Calculated properties

Within PET-OMat-S (machine-learned potential), Nb2CN in C2/m is found to have a V/N of 11.3 Å³ per atom.
NaOH in R3m was studied in r2SCAN+D4, where its V/N equals 9.6 Å³ per atom. In the lab, NaOH (P21/m) shows a volume of 10.98 Å³/atom (diffraction).